Computed values

We ran HSE06 on monoclinic Ba$_2$N$_2$H (C2/c) ((001) in-plane biaxial strain of -2%) and found that its calculated band gap is 0.0 eV. We ran r2SCAN on monoclinic Sr$_2$MnZnO$_2$Te$_2$ (Cm) and found that its mean distance from the Te site to its 3 nearest neighbours is 2.683 Å. When orthorhombic InB$_4$N$_5$ (Imm2) (under 4.5 GPa pressure) is calculated with r2SCAN, the longest distance from In to its first shell of neighbours is 2.051 Å and the change in volume is -1.427 %. When orthorhombic TaZrSi (Fmmm) is calculated with r2SCAN, the phonon-limited resistivity at 300 K is 27 μΩ cm. When Cs4Na2AsP (P-6m2) is calculated with r2SCAN+D3(BJ), the calculated band gap is 0.7 eV. We ran PBEsol on tetragonal BaAuIn$_2$Si (I4mm) and found that its volume is 24 Å³ per atom. We ran HSE06+D3(BJ) on trigonal WSSe (P$\bar{3}$m1) and found that its calculated smallest direct gap is 2.113 eV. Measurements on WSSe (alloy, P63/mmc) find an optical gap of 1.77 eV (1 layer, micro-photoluminescence peak). When tetragonal Ti$_2$PdAl$_8$ (P4/mmm) is calculated with WC, the formation energy is -0.4 eV per atom.